First-principles data

## AsPN2Cl4 (Cm), +4.5% uniaxial strain along [010]
PBE+D3(BJ) results
cell parameter a: 6.690 Å
unit cell dimension b: 12.01 Å
unit cell dimension c: 4.954 Å
ρ_calc: 2.300 g/cm^3
avg. NN distance r_NN: 1.861 Å
min. As–1NN distance: 1.743 Å

## antiferrodistortive SrTiO3, ε_biax = -1.2% in the (001) plane
GGA-PBE results
cell parameter a: 5.497 Å
unit cell dimension c: 7.971 Å
ρ_calc: 5.060 g/cm^3
avg. NN distance r_NN: 2.099 Å
min. Sr–1NN distance: 2.637 Å
longest center-to-vertex distance in the Sr coordination polyhedron: 2.939 Å
expt.: unstrained SrTiO3 (I4/mcm): a = 5.511, c = 7.796 Å (diffraction); unstrained SrTiO3 (Pm-3m): density 5.12 g/cm³ (293 K)